r2SCAN and r2SCAN+rVV10 run on BaTaNbS6 (space group P3) finished: ε_s = 18.8
r2SCAN and r2SCAN+rVV10 run on high-temperature GeS2 finished: ε_s = 6.5
r2SCAN and r2SCAN+rVV10 run on Fe(C4H4N8)(SCN)2·2H2O (space group P-1) finished: ε_s = 6.1
DFT (r2SCAN) run on tetragonal Sr2MgMoO6 finished: ε_s = 23.4
r2SCAN+U and HSE06 run on Ba3NiTa2O9 (space group P-3m1, trigonal) finished: ε_s = 25.8; vs experiment: static permittivity = 23 (ceramic, at 7 GHz)
DFT (r2SCAN) run on β-Sr2SiO4 (space group P2_1/c, monoclinic) finished: ε_s = 12.3
r2SCAN+rVV10 and HSE06 run on Ba2GdCl7 (space group P2_1/c, monoclinic) finished: ε_s = 8.9
r2SCAN and r2SCAN+rVV10 run on Ca5Al2Sb6 (space group Pbam, orthorhombic) finished: ε_s = 17.8
DFT (r2SCAN) run on M'-LuTaO4 (space group P2/c, monoclinic) finished: ε_s = 18.1; vs experiment: static permittivity = 16.2 (M'-type fergusonite, P2/a, ceramic, 300 K, infrared reflectivity fit)
DFT (r2SCAN) run on MgBeSi2As4 (space group I-4, tetragonal) finished: ε_s = 11.1
r2SCAN and r2SCAN+rVV10 run on Zn2SnSe4 (space group I-4) finished: ε_s = 10.4
r2SCAN and r2SCAN+rVV10 run on Sr(HSeO3)2 (space group P-1, triclinic) finished: ε_s = 6.8